Simulation summary

[GGA-PBEsol] Nb2Rh2In (space group I4/mmm): volume = 16.5 Å3/atom
[LAK] SnNi3S4 (space group P-43m): volume = 18.8 Å3/atom
[HSE06] sanmartinite (zinc tungstate), +2% biaxial strain parallel to (010): volume = 11.3 Å3/atom [measured: unstrained ZnWO4 (P2/c): volume 11.03 Å³/atom (diffraction)]
[GAM] Co4N (space group Pm-3m), +1.5% biaxial strain in the (001) plane: volume = 10.8 Å3/atom
[HSE06+D3] C4H4N2O3 (space group P-1), at 1.5 GPa: volume = 8.3 Å3/atom [measured: C4H4N2O3 (P-1) at ambient pressure: volume 9.08 Å³/atom (150 K, diffraction)]
[r²SCAN] Nb2O5 (niobium(V) oxide) (space group Pmma): volume = 12.5 Å3/atom [measured: Nb2O5 (C2/c): volume 11.91 Å³/atom (diffraction)]
[GGA-PBEsol] MgLaLuO4 (space group Aem2), at 4 GPa: volume = 12.3 Å3/atom
[r²SCAN] Pd5AuIn4 (space group P4/mmm): volume = 17.2 Å3/atom